Computed values

Calculations on CaSiN$_2$ (space group I$\bar{4}$2d, No. 122) with r2SCAN meta-GGA yield a crystallographic density D$_x$ of 3.33 g/cm3, an energy above the convex hull of competing phases of 17 meV/atom and an atomisation energy per atom of 5.51 eV/atom.

Calculations on BaPbBiSbO6 (space group P21) with r2SCAN meta-GGA yield a crystallographic density D$_x$ of 8.08 g/cm3 and an atomisation energy per atom of 4.48 eV/atom.

Calculations on La$_2$Mg$_{17}$O$_{20}$ (space group Cmcm, No. 63) with r²SCAN+U yield a ΔE$_f$ of -3.1 eV/atom.

With r2SCAN meta-GGA, we obtain for Y$_4$Mg$_3$S$_9$ (space group I4$_1$/amd, No. 141) a volume of 24 A^3/atom.

With HSE06 hybrid DFT, we obtain for Cu$_3$AsS$_4$ (space group I$\bar{4}$2m, No. 121) a calculated energy gap of 0.7 eV. When it is measured, the band gap is 1.2 eV.

Calculations on the (10-17) surface of TiAl3 (space group R-3m) with r2SCAN meta-GGA yield a work function of 4.2 eV.

Calculations on a CdSnP$_2$ chalcopyrite(110) slab with r2SCAN meta-GGA yield a surface energy of 0.7 J m-2.

Calculations on LaMg$_2$TaN$_4$ (space group I$\bar{4}$2m, No. 121) with r2SCAN meta-GGA yield a crystallographic density D$_x$ of 6.31 g/cm3, an energy above the convex hull of competing phases of 40 meV/atom and an atomisation energy per atom of 5.64 eV/atom.